DFT results

formula & space group & system & theory & remark & result & measured \\
\hline
Lu2 Mg1 O4 & Imma, no. 74 & - & PET-OMAD-S (machine-learned potential) & - & Hill shear modulus 23.69 GPa; Young's modulus E in the Hill approximation 65.58 GPa; Hill-averaged Poisson ratio 0.384; longitudinal sound velocity v$_{l}$ (polycrystalline) 3.969 km/s; isotropic aggregate V$_{S}$ 1.723 km/s; Debye temperature Θ$_{D}$ from the average sound velocity 246.2 K & - \\
Ca1 Co1 O1 S1 & Cmc2$_{1}$, no. 36 & - & hybrid DFT (HSE06) & - & ΔE$_{f}$ -2.0 eV/atom & - \\
ZnPd2Cu & Fm-3m & -1.6% biaxial strain in the (110) plane & hybrid DFT (HSE06) & - & calculated E$_{gap}$ 0.0 eV & - \\
ordered AlP$_{0.5}$As$_{0.25}$Sb$_{0.25}$ & Pmm2, no. 25 & under an applied pressure of 2 GPa & DFT (PBEsol) & - & mean atomic volume 22 Å³ per atom & - \\
Ca1 Cl6 Li2 Mg1 & R3, no. 146 & - & r²SCAN+D3(BJ) & - & hole effective mass (harmonic mean over directions) 1.292 m_e & - \\
Ge1 Na1 Sb1 & R3m, no. 160 & - & DFT-LDA & - & elastic tensor component C$_{44}$ 12.84 GPa; Hill-averaged Poisson ratio 0.272; longitudinal sound velocity v$_{l}$ (polycrystalline) 3.516 km/s; isotropic aggregate V$_{S}$ 1.968 km/s; Debye temperature Θ$_{D}$ from the average sound velocity 218.4 K & - \\
C11b Cr$_{2}$Al & I4/mmm, no. 139 & (110) plane strained biaxially by +0.8% & DFT (r2SCAN) & - & DOS within ~0.2 eV of E$_{F}$ 0.785 states/eV per atom; mean Fermi velocity ⟨v$_{F}$⟩ 3.002 10⁵ m/s; E(ε) − E(0) 1.925 meV atom⁻¹; average in-plane stress (σ$_{xx}$ + σ$_{yy}$)/2 (tensile > 0) 3.071 GPa & - \\
Ba2 Ge1 Mg3 & R-3m, no. 166 & - & DFT-LDA & - & mean atomic volume 28 Å³ per atom & - \\
Al8 Hf1 Y3 & P3m1, no. 156 & in the Sc$_{3}$HfAl$_{8}$ lattice & DFT (PBEsol) & - & DOS within ~0.4 eV of E$_{F}$ 0.496 states/eV per atom & - \\
Ba4Cd2BiAsSb2 & Pm & - & PET-MAD-S 1.6 (machine-learned potential) & - & Hill shear modulus 12.02 GPa; Young's modulus E in the Hill approximation 31.76 GPa; Hill-averaged Poisson ratio 0.321; longitudinal sound velocity v$_{l}$ (polycrystalline) 2.786 km/s; isotropic aggregate V$_{S}$ 1.431 km/s; Debye temperature Θ$_{D}$ from the average sound velocity 143.4 K & - \\
Cd1 S2 Sn1 & C2, no. 5 & - & TM & doubtful: it relaxed to a cell whose proportions differ from the given one's by over 8% & mean atomic volume 22 Å³ per atom & - \\
Ca1 Cl2 N2 & C2/m, no. 12 & (001) plane strained biaxially by +2.4% & optB86b-vdW & - & E(ε) − E(0) 2.630 meV atom⁻¹; average in-plane stress (σ$_{xx}$ + σ$_{yy}$)/2 (tensile > 0) 0.806 GPa & - \\
ordered Sc$_{0.5}$Al$_{0.5}$N & Amm2, no. 38 & - & hybrid DFT (HSE06) & - & mean atomic volume 10 Å³ per atom & - \\
InGa3P4 & R3m & - & PET-OMat-S (machine-learned potential) & without LO-TO splitting & ω$_{max}$(Γ) 367 cm-1 & - \\
Ag2 Pb1 S4 Sr1 & I-42m, no. 121 & - & DFT (PBEsol) & without LO-TO splitting & ω$_{max}$(Γ) 317 cm-1 & - \\
Be3 Se1 Te4 Zn2 & R3m, no. 160 & -1.5% strain applied along the [11-20] axis & SG4 & - & E(ε) − E(0) 1.500 meV atom⁻¹; uniaxial stress (tension positive) -1.351 GPa & - \\
rutile niobium dioxide & - & under an applied pressure of 2.5 GPa & DFT (r2SCAN) & - & cell length a 4.929 angstrom; c-axis lattice parameter 2.880 angstrom; mass density 5.929 g/cm^3; mean distance to the closest neighbouring atom 1.999 angstrom; average distance from the Nb site to its 6 nearest neighbors 2.046 angstrom & NbO2 (rutile type, P42/mnm) at ambient pressure: density = 5.9 g/cm³; NbO2 (rutile, P42/mnm) at ambient pressure: a = 4.84 Å \\
In3 Mg1 Pd2 & P6/mmm, no. 191 & - & HSEsol & - & frequency of the lowest Γ-point optical mode (negative values denote imaginary frequencies) -55.35 cm-1 & - \\
ordered Ba$_{0.2}$Sr$_{0.2}$Ca$_{0.6}$Te & Cm, no. 8 & - & DFT (PBEsol) & - & calculated E$_{gap}$ 1.4 eV & - \\
Li1 O2 Rb1 Zn1 & P3m1, no. 156 & - & PBEsol+D3 & - & mean atomic volume 13 Å³ per atom & - \\
CaPbSSe & R3m & - & PET-OMAD-S (machine-learned potential) & - & Hill shear modulus 27.86 GPa; Young's modulus E in the Hill approximation 70.73 GPa; elastic tensor component C$_{11}$ 82.43 GPa; elastic tensor component C$_{12}$ 26.02 GPa; elastic tensor component C$_{13}$ 40.84 GPa; elastic tensor component C$_{33}$ 81.35 GPa & - \\
Co4N & Pm-3m & +3% biaxial strain in the (111) plane & DFT (r2SCAN) & - & DOS within ~0.2 eV of E$_{F}$ 0.875 states/eV per atom; degree of spin polarisation around E$_{F}$ -77.97 %; maximum atom-resolved spin moment 2.113 Bohr magnetons; E(ε) − E(0) 16.80 meV atom⁻¹; average in-plane stress (σ$_{xx}$ + σ$_{yy}$)/2 (tensile > 0) 9.105 GPa & Co4N (Pm-3m): ordered moment = 1.48 μB (film, for Co, 300 K, XMCD) \\
Co7Cu & Fm-3m & - & EAM (force field) & - & bulk modulus 172 GPa & - \\
Na2WO2F4 & C2/m & - & r²SCAN0+SOC & - & calculated direct band gap 5.417 eV & - \\
Cr1 In1 O2 & R-3m, no. 166 & (11-20) plane strained biaxially by +1% & DFT (r2SCAN) & - & DOS within ~0.2 eV of E$_{F}$ 0.029 states/eV per atom; maximum atom-resolved spin moment 2.606 Bohr magnetons; E(ε) − E(0) 2.851 meV atom⁻¹; average in-plane stress (σ$_{xx}$ + σ$_{yy}$)/2 (tensile > 0) 3.521 GPa & - \\
Hf1 O1 Ti1 Zr1 & Immm, no. 71 & - & BLYP & - & ΔE$_{f}$ -1.4 eV/atom & - \\
iridium dioxide & P4$_{2}$/mnm, no. 136 & - & HISS & - & mean atomic volume 10 Å³ per atom & volume = 10.68 Å³/atom (diffraction) \\
Al1 Mo1 Ti4 & P4/mmm, no. 123 & - & DFT (r2SCAN) & - & ΔE$_{f}$ -0.2 eV/atom & - \\
MgPt5P & P4/mmm & - & vdW-DF-C09 & - & DOS within ~0.2 eV of E$_{F}$ 0.412 states/eV per atom & - \\
CdGa2O4 & P-42m & - & B3LYP & - & calculated direct band gap 3.272 eV & CdGa2O4 (Fd-3m): band gap = 3.5 eV (powder, diffuse reflectance) \\
Ta5Ni2 & I4/mmm & - & DFT (r2SCAN) & - & mass density 15.26 g/cm^3; mean distance to the closest neighbouring atom 2.701 angstrom; cell length a 3.202 angstrom; c-axis lattice parameter 21.69 angstrom; average distance from the Ni site to its 14 nearest neighbors 2.815 angstrom & - \\
In1 Li5 O4 & C2/m, no. 12 & - & MACE-MPA-0+D3(BJ) (machine-learned potential) & - & Hill shear modulus 38.09 GPa; Young's modulus E in the Hill approximation 99.67 GPa; Hill-averaged Poisson ratio 0.308; longitudinal sound velocity v$_{l}$ (polycrystalline) 6.428 km/s; isotropic aggregate V$_{S}$ 3.384 km/s; Debye temperature Θ$_{D}$ from the average sound velocity 511.9 K & - \\